Simulation summary

Ge2SnF8 in C2/m, O_F (site 3 of 3), on 1 of 24 sublattice sites by HSE06 -> calculated HOMO-LUMO gap 2.146 eV, net spin magnetisation per cell 1 μB
Au2Co3Ta2 in R-3m, (0001) surface, 19.9 Å slab by HSE06 (remark: doubtful: the cells may be in different spin or electronic states, so their differences needn't come from the stated change) -> workfunction 5.15 eV
TiNbSi2As2 in P4mm, neutral Si vacancy, 24-atom cell, from the pure elements by rev-vdW-DF2 (remark: doubtful: it includes the strain energy of another functional's geometry) -> defect formation energy 2.07 eV
VInSe2 in P-6m2, Zn_In, on 1 of 9 sublattice sites by r2SCAN+SOC -> DOS near E_F (about ±0.4 eV) 0.544 states/eV per atom
InZn2Y2 in P4/mbm, Lu_Y, on 1 of 12 sublattice sites by HSE06 -> DOS near E_F (about ±0.4 eV) 0.534 states/eV per atom
WSSe in Pm by HSE06+D3(BJ) -> calculated min. direct gap 1.984 eV, directionally averaged hole effective mass (harmonic mean) 0.691 mₑ [measured: WSSe (alloy, P63/mmc): optical gap = 1.77 eV (1 layer, micro-photoluminescence peak)]
Bi3SbO7 in P-1 by v2-sregTM -> calculated widest band gap in the vicinity of the Fermi level 2.635 eV, calculated HOMO-LUMO gap 2.635 eV [measured: band gap = 2.71 eV (powder, UV-vis diffuse reflectance)]
NiAlMoW5 in Pmm2 by r²SCAN -> mean atomic volume 14.9 Å³/atom
BiScTe3 in R3m, sheet, 1L by rVV10 (remark: doubtful) -> ionization energy 5.95 eV
GaAlPSb in P-4m2, neutral P-on-Ga antisite, 32-atom cell by r2SCAN+D4 -> net spin magnetisation per cell 0.000 μB, highest spin magnetic moment among all atomic sites 0.000 μB
Mg3WO6 in R-3 by HISS -> calculated widest band gap in the vicinity of the Fermi level 5.586 eV, calculated HOMO-LUMO gap 5.586 eV
RbSO2H in C2/m, N_O (site 2 of 3), on 1 of 16 sublattice sites by HSE06 (remark: doubtful) -> calculated widest band gap in the vicinity of the Fermi level 2.181 eV
AgAlSe2 (silver aluminum selenide) in P42/m, (101) surface, 4.3 Å slab by GGA-PBEsol -> calculated min. direct gap 2.199 eV [measured: bulk AgAlSe2 (I-42d): band gap = 2.55 eV]
Zn2Zr4S in C2/m, (100) surface, 8.9 Å slab by LDA -> workfunction 3.01 eV
NiIr2Ge4 in C2/m, (110) surface, 10.1 Å slab by HSE06 -> workfunction 4.72 eV
Ni2MgSi2 in I4/mmm, (100) surface, 9.5 Å slab by HSE12s -> DOS near E_F (about ±0.2 eV) 0.302 states/eV per atom
CdLaCsTe3 in Cmcm, neutral Vac_La, 36-atom supercell by r²SCAN -> calculated widest band gap in the vicinity of the Fermi level 0.580 eV, calculated HOMO-LUMO gap 0.046 eV
CsSnF3 in Pnma, neutral F vacancy (site 2 of 3), 40-atom cell, from the pure elements by r²SCAN -> defect formation energy 5.14 eV
V6SiC3 in P21/m, neutral vanadium-on-silicon antisite defect, 40-atom supercell by GGA-PBEsol -> DOS near E_F (about ±0.4 eV) 0.653 states/eV per atom
Sb2SnTe4Se in P1 by HSE06+D3 -> Sb2SnSe5–Sb2SnTe5 mixing energy (P1 endmembers as reference) -5.420 meV/atom
BiAu2BaSb in P4/nmm, (100) surface, 9.9 Å slab by HSE06 -> workfunction 3.77 eV
Y4Rh2Au in R-3m, (10-11) surface, 4.1 Å film by HSE06 -> calculated energy gap 0.00 eV
HgTeCl in P-1, sheet, 1L by rVV10 -> directionally averaged hole effective mass (harmonic mean) 0.199 mₑ
LaSrAsS in R3m, (11-20) surface, 4.3 Å slab by SCAN -> CBM depth below vacuum 2.13 eV
Al2O3 (alumina) in Pm, N_O (site 8 of 9), on 1 of 18 sublattice sites by MS-PBEl -> calculated widest band gap in the vicinity of the Fermi level 2.783 eV, calculated HOMO-LUMO gap 1.943 eV [measured: undoped Al2O3 (sapphire, R-3c): band gap = 9.0 eV (300 K)]
Ga2CoTi, (001) film, around 9 Å in thickness, indices relative to the ordered structure's axes, outermost Ga exchanged for Al by r²SCAN -> DOS near E_F (about ±0.2 eV) 0.377 states/eV per atom
rhombohedral barium bismuthate, Pd_Bi (site 2 of 2), on 1 of 8 sublattice sites by BEEF-vdW (remark: doubtful: it includes the strain energy of another functional's geometry) -> substitutional energy 2.23 eV
PdRb2F5 in P4/mmm by r²SCAN -> unit cell dimension a 6.030 Å, c-axis lattice parameter 4.221 Å
SrSb2 in P21/m by r2SCAN-L -> DOS near E_F (about ±0.2 eV) 0.186 states/eV per atom
magnesium aluminate spinel, In_Mg, on 1 of 8 sublattice sites by r²SCAN (remark: doubtful) -> substitutional energy 5.72 eV
CoRh3Ru3 in R3m by r²SCAN -> unit cell dimension a 2.668 Å, c-axis lattice parameter 45.46 Å, density 11.92 g/cm³, average nearest-neighbor distance 2.624 Å, shortest interatomic contact 2.565 Å
Cu7SrO12 in Im-3, F_O, on 1 of 24 sublattice sites by HSE06 (remark: doubtful: the cells may differ in a second way, such as a distortion that only some of them made, so their differences needn't come from the stated change) -> substitutional energy -3.41 eV